PET-OMat-S+D3(BJ) (machine-learned potential) gives orthorhombic ZnTiO3 (Pna2_1) (+1.5% biaxial strain in the (001) plane) a cell volume per atom of 10.3 Å³/atom.
GLLB-SC predicts that tetragonal Pb2ZrTiO6 (P4mm) (+2.4% biaxial strain in the (001) plane, other dimensions held) (remark: doubtful) has a conduction-band effective mass of 1.19 m₀.
GLLB-SC gives w-BN (-1.2% uniaxial strain along [1-100]) a theoretical energy band gap of 7.61 eV. In experiments on unstrained BN (h-BN, P63/mmc), the band gap is 6.1 eV.
DFT (r2SCAN) predicts that InTiO3 (Pm-3m) has an enthalpy of formation of -2.28 eV/atom.
DFT-PBEsol gives NaLaTa2O6 (P4/mmm) (-1% biaxial strain in the (110) plane) an a of 4.005 Å, a c of 7.890 Å, a crystallographic density Dx of 8.135 g/cm3, a ⟨dNN⟩ of 2.141 Å, a shortest Na nearest-neighbour distance of 2.803 Å and a longest Na–neighbour distance in the first coordination sphere of 2.888 Å.
PET-OMAD-S+D3(BJ) (machine-learned potential) predicts that monoclinic In2Ga2Se3Te (Cm) (+1% biaxial strain in the (100) plane) has a cell volume per atom of 26.7 Å³/atom.
DFT-PBEsol gives orthorhombic InGa2N3 (Imm2) a lowest zone-center optical phonon frequency (negative if imaginary) of 125.5 1/cm.
DFT-PBEsol predicts that In2Ga3AsN4 (P1) (+1.6% uniaxial strain along [001]) has an energy difference ΔE with respect to the unstrained lattice of 2.044 meV/atom and a uniaxial normal stress (compression negative) of 2.778 GPa.
MEAM (force field) gives orthorhombic FeCoNi2 (Pmm2) an isotropic shear modulus μ (Hill approximation) of 88.90 GPa and a polycrystalline Young's modulus (Hill) of 231.8 GPa.
TPSS gives SrCuO2 (Cmcm) a mean density of states in a window of roughly ±0.2 eV centred on EF of 0.177 states/eV per atom.
DFT-PBE predicts that MgAgAs-type LuNiSb has a theoretical energy band gap of 0.21 eV.
HSE06@PBE predicts that monoclinic SiO2 (C2) (-0.75% biaxial strain in the (001) plane) has a theoretical minimum direct band gap of 7.516 eV. Experimentally, unstrained SiO2 (P42/mnm) has an optical gap of 8.75 eV (single crystal, 290 K, optical absorption threshold).